Simulation summary

Compound & Symmetry & System & Theory & Remark & Result & expt. \\
\hline
hexagonal Zr$_4$LiAlC$_2$ & P$\bar{6}$m2 & - & PET-OMat-S (machine-learned potential) & - & lowest optical phonon at the zone centre (negative if imaginary) 45.04 cm⁻¹ & - \\
cubic BaZrO$_3$ & Pm$\bar{3}$m & (110) in-plane biaxial strain of -1% & GGA-PBE & - & volume 15.1 Å³ per atom & unstrained BaZrO3 (Pm-3m): volume 14.73 Å³/atom (diffraction) \\
trigonal TiTa & P3m1 & - & r2SCAN meta-GGA & - & volume 17.9 Å³ per atom & - \\
MgNiFe4O8 & F-43m & - & rigid-ion Morse (force field) & without LO-TO splitting & highest zone-center phonon frequency 850 cm⁻¹ & - \\